Within MN15, monoclinic AlBN2 (Cm) (+1% biaxial strain in the (100) plane) is found to have a calculated smallest direct gap of 6.232 eV.

Within HSE06 hybrid DFT, tetragonal AgCd2GaSe4 (I-42m) is found to have a calculated smallest direct gap of 1.433 eV. When AgCd2GaSe4 (Pmn21) is measured, the band gap is 1.7 eV (293 K, optical absorption edge).

Within r2SCAN meta-GGA, PbZn3SeTe3 (Pmm2) is found to have a formation energy of -0.49 eV per atom.

Within vdW-DF-C09, rhombohedral HgGaSe2 (R-3m) is found to have a volume of 21.8 Å³ per atom.

Within HSE06+D3(BJ), trigonal WReS3Te (P3m1) (+1.12% shear strain between [0001] and [1-100]) is found to have a calculated band gap of 0.00 eV.

Within HSE06 hybrid DFT, rhombohedral LiRhSe2 (R-3m) is found to have a calculated band gap of 1.57 eV.

In2Al2P3Sb (Amm2) was studied in DFT (PBEsol), where its longitudinal speed of sound in a polycrystal equals 5.150 km/s, its transverse speed of sound in a polycrystal equals 2.811 km/s and its elastic Debye temperature equals 320.0 K.

Within r2SCAN meta-GGA, cubic WRu2Cu (Fm-3m) is found to have a density of 13.58 g/cm³, a mean distance to the nearest neighbour of 2.613 Å, a lattice constant a of 6.036 Å and a mean distance from the Cu site to its 8 nearest neighbours of 2.613 Å.

trigonal ScInAlN3 (P3m1) was studied in DFT (PBEsol), where its static dielectric constant equals 33.5.

SrCaIr4Ge4 (Cmmm) (+1.5% biaxial strain in the (001) plane) was studied in HSE06 hybrid DFT (remark: without LO-TO splitting), where its highest zone-center phonon frequency equals 254 cm⁻¹.

Within DFT (PBEsol), tetragonal Sr2SeH2 (I4/mmm) is found to have a static dielectric constant of 12.7.

Y2Rh4GaB3C2 (Amm2) was studied in PET-MAD-S 1.6 (machine-learned potential) (remark: doubtful: the cell and its end members may not have kept one structure), where its energy of mixing from YRh2B2C and YRh2Ga2C in the I4/mmm structure equals 53.56 meV/atom.

Within PET-MAD-S 1.6 (machine-learned potential), Cs2NaAlBr3F3 (Fmm2) is found to have a highest zone-centre vibration of the computed cell of 774.2 cm⁻¹.

Within vdW-DF-C09, rhombohedral In2NP (R3m) is found to have a volume of 20.7 Å³ per atom.

Within rev-vdW-DF2, hexagonal PbSTe (P63mc) (remark: without LO-TO splitting) is found to have a highest zone-center phonon frequency of 189 cm⁻¹.

monoclinic ZnSbS3 (C2/m) was studied in PET-MAD-S 1.6+D3(BJ) (machine-learned potential), where its volume equals 22.7 Å³ per atom.

monoclinic LaAlTe2 (Pm) was studied in r2SCAN meta-GGA, where its formation energy equals -1.23 eV per atom.

hexagonal indium sesquioxide (P63/mmc) was studied in r2SCAN meta-GGA (remark: without LO-TO splitting), where its highest zone-center phonon frequency equals 615 cm⁻¹. Measurements on In2O3 (cubic bixbyite, Ia-3) find a highest zone-centre phonon of 636.2 cm⁻¹ (single crystal, 10 K, Raman spectroscopy).

tetragonal Ba2ZnAl (P4/mmm) was studied in HSE06 hybrid DFT, where its bulk modulus equals 22 GPa.

trigonal Zn2SeCl2 (P-3m1) was studied in SevenNet-0+D3(BJ) (machine-learned potential) (remark: without LO-TO splitting), where its highest zone-center phonon frequency equals 243 cm⁻¹.

cubic niobium(II) oxide (Pm-3m) was studied in HSEsol+SOC, where its density of states within about 0.2 eV of the Fermi level equals 0.242 states/eV per atom.

orthorhombic MgNiO2 (Pmmm) (-3% uniaxial strain along [001]) was studied in DFT (PBEsol), where its calculated band gap equals 0.72 eV.

monoclinic Au3Al2RhS6 (C2/m) was studied in r2SCAN meta-GGA, where its hole mass (harmonic mean over directions) equals 0.669 m_e, its highest zone-centre vibration of the computed cell equals 446.7 cm⁻¹ and its energy of mixing from AuRhS2 and AuAlS2 in the R-3m structure equals -28.60 meV/atom.

Ta4TiVN6 (P-6) was studied in DFT (PBEsol), where its formation energy equals -1.38 eV per atom.